{"compound": "rhombohedral bismuth ferrite", "system": "under biaxial strain of +2.4% in the (0001) plane", "method": "MACE-MPA-0 (machine-learned potential)", "mean atomic volume [Å3/atom]": 13.6, "experimental value": "unstrained BiFeO3 (R3c): volume = 12.48 Å³/atom (diffraction)"}
{"compound": "Ni2PdRuGe4", "space_group": "Pm", "system": "under biaxial strain of +1% in the (001) plane", "method": "GGA-PBEsol", "calculated band-gap energy [eV]": 0.00}
{"compound": "SnGe3Se4", "space_group": "Pm", "method": "GGA-PBEsol", "average distance from the Se site to its 6 nearest neighbors [Å]": 2.856}
{"compound": "Ni3Te2", "space_group": "P21/m", "method": "WC", "calculated band-gap energy [eV]": 0.00}
{"compound": "CuLi", "space_group": "R-3m", "method": "LDA (VWN)", "average DOS within approximately ±0.2 eV of the Fermi level [states/eV per atom]": 0.339, "average Fermi velocity [10⁵ m/s]": 8.904}
{"compound": "ZnPb2F6", "space_group": "I4/mmm", "system": "at 7.5 GPa", "method": "rVV10", "mean atomic volume [Å3/atom]": 13.1}
{"compound": "CsTe2O6", "space_group": "Fd-3m", "method": "r2SCAN meta-GGA", "crystal density [g/cm3]": 5.643, "mean nearest-neighbour distance [Å]": 2.112, "cell length a [Å]": 10.45, "average distance from the Te site to its 6 nearest neighbors [Å]": 1.974, "experimental value": "a = 10.321 Å (233 K, diffraction)"}
{"compound": "ZnCd3O4", "space_group": "P-43m", "system": "+2.25% uniaxial strain along [001], other dimensions held", "method": "MACE-MPA-0 (machine-learned potential)", "strain energy E_s [meV per atom]": 2.709, "longitudinal stress in uniaxial tension (+) or compression (−) [GPa]": 2.453}
{"compound": "monoclinic barium bismuthate", "space_group": "C2/m", "system": "+3% biaxial strain in (100), no Poisson relaxation", "method": "PET-OMAD-S (machine-learned potential)", "strain energy E_s [meV per atom]": 23.27, "direction-averaged in-plane stress σ_ip (positive for tension) [GPa]": 7.009}
{"compound": "TiMnLa2S6", "space_group": "Fm-3m", "method": "MACE-MPA-0 (machine-learned potential)", "formation energy per atom [eV per atom]": -1.38}
{"compound": "barium sulfate", "space_group": "Cmcm", "method": "HSE06@PBE", "calculated band-gap energy [eV]": 7.54}
{"compound": "Ga2MgAgGe2", "space_group": "P3m1", "method": "PET-OMat-S (machine-learned potential)", "elastic stiffness constant C11 [GPa]": 55.16, "elastic stiffness constant C12 [GPa]": 85.86, "elastic stiffness constant C13 [GPa]": 49.53, "elastic stiffness constant C33 [GPa]": 53.49, "elastic stiffness constant C44 [GPa]": 12.73}
{"compound": "Bi2Sr4O", "space_group": "I4/mmm", "method": "SevenNet-0 (machine-learned potential)", "mean atomic volume [Å3/atom]": 32.2}
{"compound": "TaZrHf2Se8", "system": "sheet, uniaxial strain ε_yy = +1%, y in-plane and ⊥ shortest lattice vector", "method": "PET-OMat-S (machine-learned potential)", "strain energy E_s [meV per atom]": 0.803, "in-plane uniaxial stress (+ tensile, − compressive) [N/m]": 0.639}
{"compound": "GaBN2", "space_group": "Aem2", "method": "r2SCAN+rVV10", "electron band mass [m_e]": 0.51}
{"compound": "indium monosulfide", "space_group": "P63/mmc", "method": "GGA-PBEsol", "mean atomic volume [Å3/atom]": 21.9, "experimental value": "InS (Pnnm): volume = 23.29 Å³/atom (diffraction)"}